DFT results

1. AlB<sub>4</sub>N<sub>5</sub> (space group R3m): PBEsol bulk modulus B 323 GPa
2. Mg2ZnO3 (space group P-6m2), +1% biaxial strain in the (0001) plane: PBEsol (remark: without LO-TO splitting) highest Γ-point phonon frequency 594 1/cm
3. Y<sub>6</sub>AlCr<sub>2</sub>N<sub>3</sub> (space group C2/m): PET-OMat-S (machine-learned potential) (remark: not the ground state) formation energy -0.63 eV atom⁻¹
4. MgZn<sub>3</sub>Se<sub>4</sub> (space group R3m): LDA formation energy -0.79 eV atom⁻¹
5. Cd<sub>2</sub>ZnSe<sub>3</sub> (space group Cc): r²SCAN average volume per atom 26.6 Å3/atom
6. RuPt<sub>5</sub> (space group Cmmm): MACE-MPA-0 (machine-learned potential) (remark: without LO-TO splitting) highest Γ-point phonon frequency 178 1/cm
7. GaCl<sub>2</sub>I (space group C2/m): rVV10 average volume per atom 33.3 Å3/atom
8. La<sub>3</sub>SnO (space group Pm-3m), under biaxial strain of +0.8% in the (001) plane: OFR2 average volume per atom 25.4 Å3/atom
9. BeZnS<sub>2</sub> (space group P-4m2): WC (remark: doubtful: it includes the strain energy of another functional's geometry) mixing enthalpy with respect to F-43m ZnS and F-43m BeS 29.49 meV/atom
10. BaNi<sub>2</sub>As<sub>2</sub> (space group P-3m1): PET-OMat-S (machine-learned potential) single-crystal elastic constant C44 28.26 GPa, ν<sub>H</sub> 0.324, longitudinal wave velocity of the polycrystalline aggregate 4.119 km s⁻¹, v<sub>t</sub> (polycrystal) 2.100 km s⁻¹, θ<sub>D</sub> from elastic constants 253.5 K; vs observed: BaNi2As2 (C2/m): Debye temperature 211 K
11. MoSi2-type Au<sub>2</sub>Al, under biaxial strain of +3% in the (110) plane: HSE06 average volume per atom 16.7 Å3/atom
12. SbB<sub>3</sub>N<sub>4</sub> (space group P-4m2): HSE06 formation energy -0.29 eV atom⁻¹
13. barium monoferrite (BaFe<sub>2</sub>S<sub>4</sub>): HSE06 calculated minimum direct energy gap 2.726 eV, largest local magnetic moment (spin contribution) 3.674 Bohr magnetons
14. BaAuIn<sub>3</sub> (space group I4mm): HISS mean density of states in a window of roughly ±0.2 eV centred on E<sub>F</sub> 0.337 states/eV per atom
15. MoTeS<sub>4</sub> (space group P2/m): HISS magnetic moment 0.33 Bohr magnetons per atom
16. Fe<sub>2</sub>Pd<sub>3</sub>Cu (space group P4/mmm), at the lattice parameters of Fe<sub>2</sub>Pd<sub>3</sub>Au: LDA magnetic moment 1.17 Bohr magnetons per atom